Simulation summary

When rhombohedral Cu2SnMoS6 [R3] is calculated with r2SCAN, the density of states within about 0.2 eV of the Fermi level is 0.284 states/eV per atom.
When orthorhombic CoPbH3 [Cmcm] (pressure: 3 GPa) is calculated with vdW-DF, the density of states within about 0.2 eV of the Fermi level is 0.425 states/eV per atom.
When cubic Co [Fm-3m] is calculated with PBEsol, the density of states within about 0.2 eV of the Fermi level is 1.188 states/eV per atom, the mean Fermi velocity is 3.685 10⁵ m/s, the spin polarisation near the Fermi level is -73.51 % and the largest spin moment on one atom is 1.668 μB. When Co (cubic close-packed (fcc), nanocrystalline, Fm-3m) is measured, the ordered moment is 1.8 μB (film, 21.6 nm, for Co, 300 K, SQUID magnetometry).
We ran PBEsol on rhombohedral KVSe2 [R3m] and found that its density of states within about 0.2 eV of the Fermi level is 1.067 states/eV per atom, its mean Fermi velocity is 0.947 10⁵ m/s, its spin polarisation near the Fermi level is 100 % and its largest spin moment on one atom is 1.935 μB.
When monoclinic VW3MoC4N [Cm] (+1.5% uniaxial deformation along [100]) is calculated with SCAN, the density of states within about 0.2 eV of the Fermi level is 0.147 states/eV per atom.
When rhombohedral TiTaCSi [R3m] is calculated with PBEsol, the density of states within about 0.2 eV of the Fermi level is 0.582 states/eV per atom and the mean Fermi velocity is 4.456 10⁵ m/s.
When hcp Cu (pressure: 6 GPa) is calculated with PBE, the density of states within about 0.2 eV of the Fermi level is 0.327 states/eV per atom.
When trigonal Ag2CuSn [P3m1] is calculated with SCAN, the density of states within about 0.2 eV of the Fermi level is 0.339 states/eV per atom.